{"formula": "pyrochlore lanthanum dititanate", "sg": "Fd-3m, #227", "case": "-3% uniaxial strain along [110]", "xc": "PET-OMAD-S (machine-learned potential)", "volume [Å3/atom]": 12.7, "lab value": "unstrained La2Ti2O7 (P21): volume 12.65 Å³/atom (diffraction)"}